Computed values

PBEsol predicts that orthorhombic BeCd2O3 [#44] (lattice parameters set to BeMg2O3 values) (remark: without LO-TO splitting) has an ω_max(Γ) of 1017 cm⁻¹. HSE06 predicts that delafossite PdCoO2 [#166] (+1.5% uniaxial deformation along [1-100]) (remark: without LO-TO splitting) has an ω_max(Γ) of 751 cm⁻¹. Experimentally, unstrained PdCoO2 (delafossite, R-3m) has a highest zone-centre phonon of 730 cm⁻¹ (single crystal). PBEsol predicts that rhombohedral Ge7S2Se2Te3 [#166] has a bulk modulus K of 63 GPa. PBEsol gives monoclinic Mg2HfTaN4 [#10] a Debye temperature from elastic constants of 612.3 K. vdW-DF2 gives LuScCu4O8 [I-4] a density of states within about 0.4 eV of the Fermi energy of 0.483 states/eV per atom and a largest on-site spin moment of 0.001 μB. r2SCAN gives MgCd2O3 [P3m1] a density ρ of 5.535 g cm⁻³, a mean nearest-neighbour (NN) spacing of 2.082 angstrom, a unit cell dimension a of 3.440 angstrom, a c-axis length of 8.700 angstrom and an average distance from the Cd site to its 4 nearest neighbors of 2.186 angstrom. r2SCAN predicts that orthorhombic Rb2PtS2 [#71] has an E_form of -1.1 eV per atom. HSE06 predicts that ZnTe (shear strain of +4.5% between the [001] and [110] directions) has a calculated band gap Eg of 2.1 eV. When unstrained ZnTe (F-43m) is measured, the band gap is 2.2 eV (approximate).